According to HSE06@PBE, MgZnO2 (R3m) (ε_biax = +1.6% in the (0001) plane) has a calculated band gap of 3.4 eV. Experiment gives Mg0.5Zn0.5O (alloy) a band gap of 4.5 eV (film, metastable solid solution). According to AM05, AgCuCl2 (P3m1) has a calculated band gap of 0.7 eV. At the DFT-PBEsol level, Co3TlN (Pm-3m) shows a calculated band gap of 0.0 eV. At the LAK level, KInBr2 (P-3m1) shows a calculated band gap of 3.1 eV. According to revTPSS, Pb2CuO2Br (R-3m) has a calculated band gap of 1.7 eV. According to hybrid DFT (HSE06), rocksalt lead(II) telluride has a calculated band gap of 1.1 eV. As measured, it has a band gap of 0.31 eV (direct). According to HSE06@PBE, zirconium(IV) chloride (P2/c) (-3.6% biaxial (001) strain at constant perpendicular cell length) has a calculated band gap of 5.0 eV. According to DFT (LDA), GaB3N3Sb (Pmm2) (pressurized to 2 GPa) has a calculated band gap of 0.0 eV. At the DFT (LDA) level, ScPb2NbO6 (Pmm2) ([010] axis strained uniaxially by +0.5%) shows a calculated band gap of 2.3 eV. In experiments on unstrained ScPb2NbO6 (alloy, Pm-3m), the band gap is 3.2 eV (optical absorption edge). At the DFT-PBEsol level, Cd3SeTe2 (P-3m1) shows a calculated band gap of 0.0 eV. At the AM05 level, CaFeSi2O6 (C2/c) (ferromagnetically ordered) (remark: doubtful: the gap is so narrow that the bands may be crossed or inverted) shows a calculated band gap of 0.1 eV. At the hybrid DFT (HSE06) level, SnGeSe4 (Cmmm) shows a calculated band gap of 0.0 eV.